Simulation summary

Hf$_{2}$Ta$_{3}$Nb$_{2}$C$_{7}$ (R$\bar{3}$m, no. 166), Zr$_{Ta}$ (site 1 of 2), x_Zr = 16.7% by r2SCAN → length of lattice vector a 3.203 Å, length of lattice vector c 54.97 Å, average bond length at the dopant site (6 nearest neighbors) 2.321 Å, ΔV$_{atom}$/V$_{atom}$ 1.101 %
tetragonal STO (I4/mcm, no. 140), C$_{O}$ (4-fold site), 1/24 substitution by HSE06 → length of lattice vector a 5.559 Å, length of lattice vector c 7.793 Å, average bond length at the dopant site (2 nearest neighbors) 2.072 Å, ΔV$_{atom}$/V$_{atom}$ 1.981 %
MgAu4Zn2Al (R-3m), Pb substituting for Al, 1 in 4 by r2SCAN → length of lattice vector a 4.557 Å, length of lattice vector c 22.32 Å, average bond length at the dopant site (8 nearest neighbors) 2.964 Å, ΔV$_{atom}$/V$_{atom}$ 3.598 %
famatinite Cu3SbS4 (I-42m), Ta substituting for Sb, 1 in 4 by r2SCAN → length of lattice vector a 5.362 Å, length of lattice vector c 10.68 Å, average bond length at the dopant site (4 nearest neighbors) 2.311 Å, ΔV$_{atom}$/V$_{atom}$ -0.930 %
L12 VRh$_{3}$, Fe$_{V}$, x_Fe = 25% by r2SCAN → length of lattice vector a 3.775 Å, average bond length at the dopant site (12 nearest neighbors) 2.684 Å, ΔV$_{atom}$/V$_{atom}$ 0.079 %
SrTe$_{3}$ (P$\bar{4}$2$_{1}$m, no. 113), Bi$_{Te}$ (4-fold site), 1/24 substitution by PBEsol → length of lattice vector a 7.783 Å, length of lattice vector c 4.110 Å, average bond length at the dopant site (4 nearest neighbors) 3.093 Å, ΔV$_{atom}$/V$_{atom}$ -0.386 %
CaZnPH (R$\bar{3}$m, no. 166) by r2SCAN → length of lattice vector a 4.008 Å, length of lattice vector c 28.68 Å
TaMo$_{3}$Ge$_{4}$Si$_{4}$ (Pm, no. 6), Ga$_{Si}$ (next to 3 Ge, 3 Mo, 2 Si and 1 Ta), x_Ga = 6.25% by r2SCAN → length of lattice vector a 6.257 Å, unit cell dimension b 3.386 Å, length of lattice vector c 8.616 Å, average bond length at the dopant site (9 nearest neighbors) 2.639 Å, ΔV$_{atom}$/V$_{atom}$ 0.372 %
Pb$_{2}$VO$_{2}$F$_{5}$ (P$\bar{1}$, no. 2), Sr$_{Pb}$ (site 1 of 2), 1/8 substitution by HSE06 → length of lattice vector a 5.889 Å, unit cell dimension b 7.331 Å, length of lattice vector c 8.208 Å, average bond length at the dopant site (8 nearest neighbors) 2.550 Å, ΔV$_{atom}$/V$_{atom}$ -0.585 %
barium hexafluoroplumbate (BaPbF$_{6}$) (R$\bar{3}$m, no. 166), O$_{F}$, x_O = 4.17% by HSE06 → length of lattice vector a 7.675 Å, length of lattice vector c 7.680 Å, average distance from the dopant site to its nearest neighbor 2.106 Å, ΔV$_{atom}$/V$_{atom}$ 0.474 %
KNaPtTe$_{2}$ (Cmc2$_{1}$, no. 36), Cl$_{Te}$ (7-fold site), 1/12 substitution by r2SCAN → length of lattice vector a 3.992 Å, unit cell dimension b 12.09 Å, length of lattice vector c 12.37 Å, average bond length at the dopant site (2 nearest neighbors) 2.894 Å, ΔV$_{atom}$/V$_{atom}$ -1.464 %
Cu2ZnGeTe4 (I-4), Cl substituting for Te, 1 in 16 by r2SCAN → length of lattice vector a 5.985 Å, length of lattice vector c 12.08 Å, average bond length at the dopant site (4 nearest neighbors) 2.626 Å, ΔV$_{atom}$/V$_{atom}$ -0.599 %
In$_{2}$Ga$_{6}$AsSe$_{7}$ (P1, no. 1), small pair separation by r2SCAN+D3(BJ) → length of lattice vector a 7.690 Å, unit cell dimension b 7.709 Å, length of lattice vector c 16.16 Å, d$_{min}$(As–As) 2.835 Å
CdSnCl$_{6}$ (R$\bar{3}$, no. 148) by HSE06 → length of lattice vector a 6.378 Å, length of lattice vector c 17.39 Å, crystallographic density D$_{x}$ 3.608 g cm⁻³, nearest-neighbor distance averaged over all atoms 2.477 Å, min. internuclear distance 2.450 Å
MgYPt4Al2 (R-3m) by r2SCAN → length of lattice vector a 4.287 Å, length of lattice vector c 25.57 Å, crystallographic density D$_{x}$ 11.60 g cm⁻³, nearest-neighbor distance averaged over all atoms 2.630 Å, min. internuclear distance 2.543 Å
InAl$_{5}$P$_{2}$Sb$_{4}$ (P1, no. 1), Cd$_{In}$, 1/4 substitution by r2SCAN → length of lattice vector a 4.198 Å, unit cell dimension b 8.526 Å, length of lattice vector c 9.551 Å, average bond length at the dopant site (4 nearest neighbors) 2.696 Å, ΔV$_{atom}$/V$_{atom}$ -0.347 %
CaLa$_{4}$Y (P4/mmm, no. 123) by r2SCAN → length of lattice vector a 3.775 Å, length of lattice vector c 15.80 Å, crystallographic density D$_{x}$ 5.050 g cm⁻³, nearest-neighbor distance averaged over all atoms 3.659 Å, min. internuclear distance 3.627 Å
Y$_{6}$As$_{2}$PS$_{3}$ (P$\bar{1}$, no. 2) by r2SCAN → length of lattice vector a 4.004 Å, unit cell dimension b 7.996 Å, length of lattice vector c 8.942 Å
Ru$_{3}$NiAl$_{4}$ (Pmmm, no. 47) by r2SCAN → length of lattice vector a 3.009 Å, unit cell dimension b 4.139 Å, length of lattice vector c 8.298 Å
Nb$_{4}$N$_{5}$ (I4/m, no. 87) by r2SCAN → length of lattice vector a 6.878 Å, length of lattice vector c 4.282 Å; vs experiment: a = 6.853, c = 4.27 Å (powder)
ZnInGeAs$_{3}$ (Cm, no. 8) by r2SCAN → length of lattice vector a 13.59 Å, unit cell dimension b 4.099 Å, length of lattice vector c 5.827 Å
Sr$_{2}$Ir$_{4}$InSb$_{3}$ (P$\bar{4}$m2, no. 115) by r2SCAN → length of lattice vector a 4.458 Å, length of lattice vector c 11.02 Å
CeRhP (I4$_{1}$md, no. 109) by r2SCAN → length of lattice vector a 3.989 Å, length of lattice vector c 14.45 Å, crystallographic density D$_{x}$ 7.916 g cm⁻³, nearest-neighbor distance averaged over all atoms 2.584 Å, average distance d$_{avg}$ from Ce to the 12 nearest atoms 3.087 Å
Al5CuPtSr (Imm2) by r2SCAN → length of lattice vector a 4.078 Å, unit cell dimension b 7.292 Å, length of lattice vector c 9.904 Å, crystallographic density D$_{x}$ 5.425 g cm⁻³, nearest-neighbor distance averaged over all atoms 2.542 Å, min. internuclear distance 2.340 Å